At the r²SCAN level, Sc7N (space group P63/mmc) shows a formation energy of -0.53 eV/atom.
At the r²SCAN level, Cs4WS5 (space group P21/m) shows a formation energy of -1.17 eV/atom.
According to r²SCAN, MoNiSi (molybdenum nickel silicide) (space group Pnma, no. 62) has a volume of 12.6 Å³/atom.
At the HSE level, Li2Y2Ge2Mo9O24 (space group R3m) shows a calculated least direct gap of 1.81 eV.
At the r²SCAN level, LaCo4B (lanthanum cobalt boride) (space group P6/mmm, no. 191) shows a volume of 13.0 Å³/atom.
According to r2SCAN+rVV10, Nb5Se4 (niobium selenide) (space group I4/m, no. 87) has a calculated band gap of 0.00 eV. When Nb5Se4 (I4/m) is measured, the band gap is 0 eV (a metal, no gap).
According to r²SCAN, Al4As4CaS (space group R-3m, no. 166) has a density of 3.72 g/cm³, an energy above competing phases of 305 meV/atom and a cohesive energy of 3.78 eV/atom.
According to r²SCAN, B27 SiTi has a bulk modulus of 155 GPa.
According to r²SCAN, LiBa2TcO6 (lithium barium technetium oxide) (space group Fm-3m, no. 225) has a formation energy of -2.41 eV/atom.
At the r2SCAN+rVV10 level, BiSbS (space group C2/m) shows a formation energy of -0.23 eV/atom.
According to r2SCAN+rVV10, Bi2CoTe5 (space group P-3m1) has a density of 7.79 g/cm³, an energy above competing phases of 108 meV/atom, a cohesive energy of 2.96 eV/atom and a states at Fermi level of 0.22 per eV per atom.
At the r2SCAN+U level, Ca3Co3Fe2O12 (space group Ia-3d) shows a density of 4.28 g/cm³.
At the r²SCAN level, FeInO3 (iron indium oxide) (space group Pnma, no. 62) shows a formation energy of -1.70 eV/atom.
At the HSE level, O5SiVW (space group C2/c, no. 15) shows a largest atomic moment of 2.10 μB and a magnetisation of 0.12 T.
At the DD-r2SCANH with spin-orbit coupling level, ZnAl2S4 (zinc aluminum sulfide) (space group P21, no. 4) shows a calculated band gap of 5.27 eV. When ZnAl2S4 (spinel, Fd-3m) is measured, the band gap is 3.42 eV.
According to r2SCAN+rVV10, YReNSeF2 (space group Immm) has a volume of 14.0 Å³/atom.
According to r2SCAN+U, Mg11V5O16 (magnesium vanadium oxide) (space group P4/mmm, no. 123) has a net magnetic moment of 0.00 μB/atom.
According to r2SCAN+rVV10, GePt3Se5 (space group P-1, no. 2) has a volume of 20.5 Å³/atom.
According to r2SCAN+rVV10, PdTiS2 (palladium titanium sulfide) (space group R3m, no. 160) has a formation energy of -1.11 eV/atom.
At the r²SCAN level, BH4In (space group Cmcm, no. 63) (remark: the crystal is unstable) shows an energy to give off H2 of -0.30 eV per molecule.
At the r²SCAN level, RbNiO2 (rubidium nickel oxide) (space group Cmce, no. 64) shows a largest atomic moment of 1.64 μB, a magnetisation of 0.00 T and a lead of parallel spins over the best other order of -156 meV per magnetic atom.
At the HSE level, FeNdO3 perovskite (remark: 4f levels left out) shows a calculated least direct gap of 3.63 eV. In the lab, it shows an optical gap of 2.06 eV (orthorhombic).
At the r2SCAN+rVV10 level, the (010) surface of γ-SeO2 (space group Pmc21) shows a surface energy of 0.58 J/m2.
At the r²SCAN level, Cu2Mg2O3 (copper magnesium oxide) (space group P-4m2, no. 115) shows a volume of 10.0 Å³/atom.